Calculated properties

At the HSEsol level, InGa4As5 (I-4m2) shows a computed electronic band gap of 0.96 eV. Measurements on Ga0.8In0.2As (alloy, F-43m) find a band gap of 1.13 eV (film, 300 K, direct; epitaxial single crystal on (100) GaAs, n = 1e17-1e18 cm-3, electroreflectance).
At the r2SCAN meta-GGA level, BaSrZr2O6 (Imm2) shows a computed electronic band gap of 4.04 eV.
At the DD-RSH-CAM level, zinc-blende CdTe (F-43m) (+2% biaxial strain in the (110) plane) shows a computed electronic band gap of 1.51 eV. When unstrained CdTe (zinc blende, F-43m) is measured, the band gap is 1.5 eV.
According to HSEsol, WPt (P4/nmm) has a computed electronic band gap of 0.00 eV.
According to r2SCAN meta-GGA, MoAs2 (C2/m, #12) (under 20 GPa) has a computed electronic band gap of 0.00 eV. In experiments on MoAs2 (C2/m) at ambient pressure, the band gap is 0 eV (a metal, no gap).
At the SOGGA level, Al3B2NAs4 (R3m, #160) (lattice fixed to that of Ga3B2NAs4) shows a computed electronic band gap of 0.00 eV.
At the HSE06 hybrid DFT level, NaLa2TaO6 (P21/c) shows a computed electronic band gap of 5.74 eV.
According to HSE06 hybrid DFT, HgZn2S2Te (P3m1, #156) has a computed electronic band gap of 0.00 eV.
According to DFT-LDA, BaCrNiAs2 (I-4m2, #119) (biaxial ε_∥ = +1.2%, (100) plane) has a computed electronic band gap of 0.00 eV.
According to LDA (VWN), Ta2WTi (Fm-3m, #225) (lattice fixed to that of Ta2WRu) has a computed electronic band gap of 0.00 eV.
According to DFT (PBEsol), InAl4N2P3 (R3m, #160) has a computed electronic band gap of 0.00 eV.
At the HSE06 hybrid DFT level, AuPbAs (P3m1) (on the lattice of AuSbAs) shows a computed electronic band gap of 0.00 eV.
According to DFT-LDA, Ti2InC (R3m) has a computed electronic band gap of 0.00 eV. As measured, Ti2InC (P63/mmc) has a band gap of 0 eV (a metal, no gap).
At the HSE06 hybrid DFT level, TaAgPtPd (I-4m2, #119) (lattice fixed to that of TaRhPtPd) shows a computed electronic band gap of 0.00 eV.
At the r2SCANh+SOC level, Be2Zn5S5Te2 (R3m) shows a computed electronic band gap of 1.06 eV.
According to BEEF-vdW, ordered In0.6Ga0.4Sb (Cm, #8) has a computed electronic band gap of 0.00 eV.
According to optB86b-vdW, CoNiB2 (Pmn2_1, #31) has a computed electronic band gap of 0.00 eV.
According to HISS, ZrSe3 (P21/m) has a computed electronic band gap of 1.39 eV. Measurements on it find a band gap of 1.1 eV (single crystal, 295 K, optical absorption).
According to DD-RSH-CAM, ordered Mg0.5Cd0.5S0.5Se0.5 (R3m, #160) (biaxial ε_∥ = -0.75%, (0001) plane) has a computed electronic band gap of 2.80 eV.
At the r2SCAN meta-GGA level, Mg3BN3 (P4/mmm, #123) shows a computed electronic band gap of 0.66 eV.
At the HSE06 hybrid DFT level, kesterite Ag2ZnGeS4 (I-4) shows a computed electronic band gap of 2.17 eV. In the lab, Ag2ZnGeS4 (phase not stated) shows a band gap of 2.5 eV (powder).
According to HSE06 hybrid DFT, Ti3N4 (R-3m) has a computed electronic band gap of 0.55 eV. As measured, Ti3N4 (phase not stated) has an optical gap of 0.93 eV.
According to rVV10, Ba2BiSbO6 (C2/m, #12) (+3% [100] uniaxial strain) has a computed electronic band gap of 1.52 eV.
According to r2SCAN meta-GGA, CuCdAlS3 (Cm, #8) has a computed electronic band gap of 1.08 eV.